Simulation summary

* cubic Rb₉I₇ [Fm3̄m]: hybrid DFT (HSE06) calculated smallest valence-to-conduction band separation at the same k-point 1.17 eV
* CaWO4 [I41/a]: hybrid DFT (HSE06) calculated smallest valence-to-conduction band separation at the same k-point 5.71 eV
* orthorhombic plumbous iodide [Pnnm]: hybrid DFT (HSE06) calculated smallest valence-to-conduction band separation at the same k-point 2.87 eV; vs experiment: PbI2 (P-3m1): band gap = 2.55 eV (a direct gap, at about 4 K, from the exciton series)
* rocksalt potassium bromide: r2SCAN+rVV10 calculated smallest valence-to-conduction band separation at the same k-point 5.05 eV; vs experiment: band gap = 7.4 eV
* tetragonal CuAlHfSe₄ [I4̄]: DFT (r2SCAN) calculated smallest valence-to-conduction band separation at the same k-point 1.44 eV
* trigonal TlMnSbO₆ [P312]: r2SCAN+U calculated smallest valence-to-conduction band separation at the same k-point 2.02 eV
* SmCoO3 [Pnma]: hybrid DFT (HSE06) (remark: 4f levels left out) calculated smallest valence-to-conduction band separation at the same k-point 3.03 eV
* monoclinic Y₂O₂(SeO₃) [P2₁/m]: hybrid DFT (HSE06) calculated smallest valence-to-conduction band separation at the same k-point 5.72 eV